First-principles data

BGaIn₃NP₄ in Cm, monoclinic by PET-MAD-S 1.6 (machine-learned potential) -> bulk modulus 85 GPa
famatinite-type In₀.₂₅Ga₀.₇₅N(100) slab, 6.9 Å thick film by HISS -> theoretical band gap 1.19 eV [experiment: In0.25Ga0.75N (alloy, P63mc): band gap = 2.55 eV (film, 105 nm, 295 K, optical transmission)]
NiPt₃(110) slab in Pmmm, orthorhombic, 6.6 Å thick film by HSE06 -> magnetic moment 0.69 μB/atom
BiCuSr in P6₃/mmc, hexagonal, Pd substitutional on Cu, 1 out of 8 by r2SCAN -> substitution energy -0.77 eV
Ge₅HfN₈ in R3̄m, rhombohedral, neutral N vacancy defect (next to 4 Ge), 28-atom host supercell by r2SCAN -> theoretical gap between filled and empty levels 0.000 eV
Ba9In4 in P-1, neutral Ba vacancy (3-fold site), 26-atom cell, In-rich by PET-OMat-S (machine-learned potential) -> formation energy 0.51 eV
cubic molybdenum monocarbide in Fm3̄m, cubic by HSE06 -> density of states within about 0.4 eV of the Fermi level 0.474 states/eV per atom
Ga3Al2P4Sb in Imm2, (010) surface, 7.9 Å film by HSE06 -> theoretical smallest direct gap 1.597 eV